{"formula": "LiMgPO4", "sg": "Pnma", "xc": "HSE06 hybrid DFT", "calculated band gap [eV]": 7.67}
{"formula": "(031) TbDy₂Pd surface", "sg": "Pnma, orthorhombic", "xc": "r2SCAN meta-GGA", "surface energy [J/m2]": 1.10}
{"formula": "Y₄As₃", "sg": "R-3m, rhombohedral", "xc": "r2SCAN meta-GGA", "magnetic moment [μB/atom]": 0.00}
{"formula": "Li₂BaSiS₄", "sg": "I-42m, tetragonal", "xc": "DD-r²SCANH with spin-orbit coupling", "excess of the least direct gap over the band gap by DD-r2SCANH [eV]": 0.00}
{"formula": "Zn₃Se₂S", "sg": "Cc, monoclinic", "xc": "r²SCAN+rVV10", "density [g/cm³]": 5.00, "energy above competing phases [meV/atom]": 5, "cohesive energy [eV/atom]": 3.13}
{"formula": "tetragonal NaTaO3", "sg": "P4/mbm", "xc": "r2SCAN meta-GGA", "shear modulus [GPa]": 121, "Young's modulus [GPa]": 288}
{"formula": "Mg2CdZn2Se5", "sg": "Imm2", "xc": "r²SCAN+rVV10", "largest acousto-optic figure of merit for longitudinal sound [10⁻¹⁵ s³/kg]": 3.25, "largest Brillouin figure n⁷p²/ρv [10⁻⁹ m² s/kg]": 20.0, "change of the mean refractive index with pressure [10⁻³ per GPa]": -1.38, "largest stress-optic coefficient [per TPa]": 22.06}
{"formula": "sudburyite (palladium monoantimonide)", "sg": "P6₃/mmc, hexagonal", "xc": "r2SCAN meta-GGA", "formation energy [eV/atom]": -0.43}
{"formula": "Ge₂SbTe₄", "sg": "C2/m, monoclinic", "xc": "r²SCAN+rVV10", "spin polarisation of the current, negative for the minority spin [%]": 0.00, "root-mean-square Fermi velocity [10⁵ m/s]": 5.28, "lowest plasma frequency of any direction [eV]": 2.69, "resistivity times mean free path [10⁻¹⁶ Ω m²]": 31.0, "resistivity times mean free path, along the best axis [10⁻¹⁶ Ω m²]": 27.2, "resistivity times mean free path, along the worst axis [10⁻¹⁶ Ω m²]": 36.2}
{"formula": "(331) Sc₂RuIn surface", "sg": "Fm-3m, cubic", "xc": "r2SCAN meta-GGA", "work function [eV]": 3.70}
{"formula": "V2O5", "sg": "P4/n", "observed": "V2O5 (Pmmn): smallest direct gap = 2.3 eV (powder, diffuse reflectance)", "xc": "HSE06 hybrid DFT", "calculated least direct gap [eV]": 2.56}
{"formula": "Pr₂ThS₅", "sg": "Pnma, orthorhombic", "xc": "HSE06 hybrid DFT", "remark": "4f levels left out", "calculated least direct gap [eV]": 2.22}
{"formula": "TiFeNi₆", "sg": "Fm-3m, cubic", "xc": "r2SCAN meta-GGA", "largest atomic moment [μB]": 3.35, "magnetisation [T]": 0.71, "size of the spin polarisation at Fermi level [%]": 70, "lead of parallel spins over the best other order [meV per magnetic atom]": 132}
{"formula": "La₂TiO₅", "sg": "Pnma, orthorhombic", "xc": "HSE06 hybrid DFT", "electronic permittivity": 3.94, "lowest optical vibration at Γ [cm⁻¹]": 56, "highest vibration at Γ, with the longitudinal shift [cm⁻¹]": 873}
{"formula": "Sn2As2Te5", "sg": "P-3m1", "case": "(0001) surface", "xc": "r²SCAN+rVV10", "ionization potential [eV]": 4.96}
{"formula": "Tm₁₃In₂", "sg": "C2/m, monoclinic", "xc": "r²SCAN+rVV10", "bulk modulus [GPa]": 50}
{"formula": "Ti₉SnO₂₀", "sg": "C2/m, monoclinic", "xc": "r2SCAN meta-GGA", "shear modulus [GPa]": 102, "Young's modulus [GPa]": 262}
{"formula": "CaIr₂Zn₉", "sg": "I4₁/amd, tetragonal", "xc": "r2SCAN meta-GGA", "density [g/cm³]": 8.91, "energy above competing phases [meV/atom]": 27, "cohesive energy [eV/atom]": 2.74, "states at Fermi level [per eV per atom]": 0.36}
{"formula": "Zn₂VO₄", "sg": "Imma, orthorhombic", "observed": "Zn2VO4 (Fd-3m): density = 5200 kg/m³", "xc": "r2SCAN meta-GGA", "density [g/cm³]": 5.51, "energy above competing phases [meV/atom]": 24, "cohesive energy [eV/atom]": 4.73}
{"formula": "alpha-Ga2O3", "sg": "R-3c", "case": "(10-11) surface", "xc": "r2SCAN meta-GGA", "surface energy [J/m2]": 1.62}
{"formula": "Ti₂Ta₂In", "sg": "I4/mmm, tetragonal", "xc": "r2SCAN meta-GGA", "width of the hyperbolic range of photon energy [eV]": 0.00, "chroma C*": 9, "lightness L*": 78, "redness a*": 4, "yellowness b*": 8, "least plasma energy over polarisations [eV]": 1.90}
{"formula": "rocksalt calcium polonide", "xc": "HSE06 hybrid DFT", "calculated band gap [eV]": 2.07}
{"formula": "CaAg6Al6", "sg": "Immm", "xc": "r2SCAN meta-GGA", "formation energy [eV/atom]": -0.16}
{"formula": "FeAlSi", "sg": "Cmce, orthorhombic", "case": "double counting: fixed, bands: r2scan, kelvin: 600", "xc": "r²SCAN+DMFT at 600 K with a fixed double counting", "resistivity's change with a tenth of the assumed scattering rate [%]": 23, "paramagnet's electronic thermal conductivity at 600 K by DMFT [W/(m K)]": 8.3}